formula & symmetry & case & observed & theory & remark & atomic volume [A^3/atom] \\
\hline
GaAlN2 & P3m1 & - & - & PBEsol & - & 10.9 \\
Ba2TiSnO6 & P4/mmm & +1.2% uniaxial deformation along [001] & - & PBE & - & 13.9 \\
beta-CuCl & - & - & volume 21.25 Å³/atom (diffraction) & SevenNet-l3i5+D3(BJ) (machine-learned potential) & - & 18.8 \\
HfVTi2O8 & Cmmm & +1.6% uniaxial deformation along [100] & - & PBEsol & - & 10.8 \\
bcc Au & - & - & Au (Fm-3m): volume 16.96 Å³/atom (diffraction) & LDA & - & 16.6 \\
SbTe4 & P4/mcc & - & - & rev-vdW-DF2 & - & 33.4 \\
RuIrO4 & P2_1/c & - & - & PBEsol & - & 9.5 \\
In5P2As3 & R3m & - & - & MACE-MPA-0+D3(BJ) (machine-learned potential) & - & 27.6 \\
tetrataenite (NiFe) & - & pressurized to 3 GPa & NiFe (P4/mmm) at ambient pressure: volume 11.49 Å³/atom (diffraction) & MACE-MPA-0 (machine-learned potential) & - & 11.2 \\
ScTaSbP & P-6m2 & P-6m2 order with 5% unlike pairs & - & MACE-MPA-0 (machine-learned potential) & - & 20.1 \\
BaPbZrNbO6 & P4mm & pressurized to 5 GPa & - & r2SCAN & - & 13.7 \\
CoPtPdMn & Pmmm & - & - & PBE & not the ground state & 14.0 \\
Ge5C7 & P3m1 & pressurized to 4 GPa & - & r2SCAN+rVV10 & - & 11.0 \\
SrTiO3 & P4mm & - & SrTiO3 (Pm-3m): volume 11.85 Å³/atom (diffraction) & PBE & - & 12.3 \\
Pb2TiSnO6 & P4mm & +0.5% uniaxial strain along [001] & - & PBEsol & - & 13.1 \\
B20 RhGe & - & - & RhGe (Pnma): volume 15.01 Å³/atom (diffraction) & SevenNet-0 (machine-learned potential) & - & 15.1 \\